Calculated properties

According to PBEsol, InAuS$_{2}$ [Pna2$_{1}$] has a median energy of the optical transitions of 4.388 eV.
Experiment gives FeS (P-62c) at ambient pressure an ordered moment of 3.21 μB (for Fe). At the MS1 level, FeS (iron(II) sulfide) [P$\bar{6}$m2] (P = 3 GPa) (remark: not the ground state) shows a density of states within about 0.2 eV of the Fermi level of 0.539 states/eV per atom, a mean Fermi velocity of 2.768 10⁵ m/s, a spin polarisation near the Fermi level of -16.98 % and a largest spin moment on one atom of 3.438 μB.
At the r²SCAN-L level, VNb$_{2}$C [P6$_{3}$/mmc] shows a density of states within about 0.2 eV of the Fermi level of 0.690 states/eV per atom, a spin polarisation near the Fermi level of 24.51 % and a largest spin moment on one atom of 1.539 μB.
At the PBEsol level, CaO$_{2}$ (calcium peroxide) [Fm$\bar{3}$m] (remark: doubtful: a missing or small moment may come from starting with too little spin, or none) shows a calculated band gap of 0.0 eV.
At the optB88-vdW level, Sn$_{2}$Mg$_{4}$STe$_{5}$ [P3m1] (remark: doubtful: it includes the strain energy of another functional's geometry) shows an energy of formation of -0.7 eV/atom.
According to r²SCAN+SOC, MnB (manganese monoboride) [Cmcm] has a density of states within about 0.2 eV of the Fermi level of 0.294 states/eV per atom, a largest spin moment on one atom of 2.183 μB and a largest orbital moment on one atom, in size of 0.015 μB.
According to r²SCAN+rVV10, Fe4PtPd [F-43m] (+2% uniaxial strain along [001], other dimensions held) has a density of states within about 0.2 eV of the Fermi level of 0.484 states/eV per atom, a spin polarisation near the Fermi level of -53.20 %, a largest spin moment on one atom of 2.868 μB, an energy relative to the unstrained cell of 4.228 meV/atom and a uniaxial stress, positive in tension of 5.237 GPa.
In experiments on unstrained MgTi2O5 (pseudobrookite, Cmcm), the band gap is 3.4 eV. At the PBEsol+DMFT level, pseudobrookite magnesium dititanate ((010) in-plane biaxial strain of +0.8%) shows a calculated band gap of 4.1 eV.